DFT results

PET-OMat-S (machine-learned potential) run on PdCoSi2 (space group Pmc21) finished: average volume per atom = 13.3 Å³ per atom
PBE+D4 run on In2O5Si (space group Pnma, no. 62) finished: average volume per atom = 13.7 Å³ per atom
PET-MAD-S 1.6 (machine-learned potential) run on AlB4Sb5 (space group R3m, no. 160) finished: softest optical mode frequency at q = 0 (negative if unstable) = 48.24 cm-1
SevenNet-l3i5+D3(BJ) (machine-learned potential) run on Br2P2PtZr (space group Pm, no. 6) (remark: doubtful: it relaxed to a cell whose proportions differ from the given one's by over 8%) finished: isotropic shear modulus μ (Hill approximation) = 9.27 GPa, Hill Young's modulus EH = 24.61 GPa
DFT-PBE run on Ag3Co3Sb2 (space group P4mm, no. 99) (remark: doubtful: it includes the strain energy of another functional's geometry) finished: heat of formation = 0.19 eV atom⁻¹
DFT-HSE06 run on ordered AlSb0.5As0.5 (space group P-4m2, no. 115), under 4 GPa pressure finished: calculated minimum direct band gap = 1.309 eV
revPBE+SOC run on KMgN2Y (space group P-4m2, no. 115), under 3 GPa pressure finished: electron band mass = 0.34 m₀
PW91 run on S3SeTe2Zn6 (space group P3m1, no. 156) finished: average volume per atom = 23.5 Å³ per atom
DFT-r2SCAN run on AsBiO6Pb2 (space group P4/mmm, no. 123) (remark: doubtful: it includes the strain energy of another functional's geometry) finished: heat of formation = -1.07 eV atom⁻¹
AM05 run on ScNbO4 (space group P-4m2), at 6 GPa finished: calculated minimum direct band gap = 2.159 eV; vs experiment: ScNbO4 (monoclinic wolframite-type, P2/c) at ambient pressure: band gap = 4.8 eV (powder, UV-vis diffuse reflectance)
DFT (LDA) run on TaMoSe4 (space group Pm), on the lattice of TaMoS4 finished: electronic DOS in a window of about ±0.2 eV centered on the Fermi energy = 0.541 states/eV per atom
DFT-PBEsol run on Co2Pd (space group P-3m1), -3% biaxial strain in the (0001) plane, other dimensions held (remark: without LO-TO splitting) finished: highest phonon wavenumber at q = 0 (without LO–TO splitting) = 320 cm-1